Simulation summary

crystal & symmetry & system & experimental value & method & remark & result \\
\hline
GeSi2N4 & Imma & - & - & DFT (PBEsol) & - & calculated Eg (direct) 1.836 eV \\
tantalum diselenide (TaSe2) & - & sheet & - & DFT (PBE) & - & density of states N(E) averaged over approximately EF ± 0.2 eV 0.594 states/eV per atom; average in-plane Young's modulus Y2D 76.23 N/m \\
cubic Ba2O6SnTi & Fm-3m & - & - & PBEsol0 & - & calculated E_gap 4.85 eV \\
monoclinic AlGa2N3 & Cm & biaxially strained by -0.75% in the (001) plane & AlGa2N3 (alloy, P63mc): band gap = 4.09 eV (film, photoluminescence peak) & PBEsol+D3 & - & calculated Eg (direct) 2.513 eV \\
orthorhombic PZT 50/50 (Pb2ZrTiO6) & Pmm2 & - & - & DFT (PBE) & - & maximum distance from Pb to its first-shell neighbors 2.558 Å \\
trigonal N2VW & P3m1 & - & - & r2SCAN meta-GGA & - & volume per atom 11.2 A^3/atom \\
rhombohedral HfLi2MoO6 & R3 & - & - & DFT (PBE) & doubtful: it includes the strain energy of another functional's geometry & E_form -2.50 eV per atom \\
rhombohedral CN4Ti3V2 & R-3m & - & - & GFN1-xTB (tight binding) & - & elastic stiffness coefficient c44 114.3 GPa \\
hexagonal C2HgPbTi4 & P-6m2 & biaxially strained by -0.5% in the (11-20) plane & - & revPBE & - & calculated E_gap 0.00 eV \\
monoclinic Ge6Se7Sn2Te & Pm & biaxially strained by +3% in the (001) plane & - & r2SCAN meta-GGA & doubtful & maximum distance from Se to its first-shell neighbors 3.211 Å \\
B3 aluminum phosphide & - & - & formation enthalpy = -166.5 kJ/mol (single crystal, 298 K) & DFT (PBEsol) & - & E_form -0.58 eV per atom \\
hexagonal CNRuTi & P6_3mc & in the RuCrCN lattice & - & AM05 & - & density of states N(E) averaged over approximately EF ± 0.2 eV 0.451 states/eV per atom \\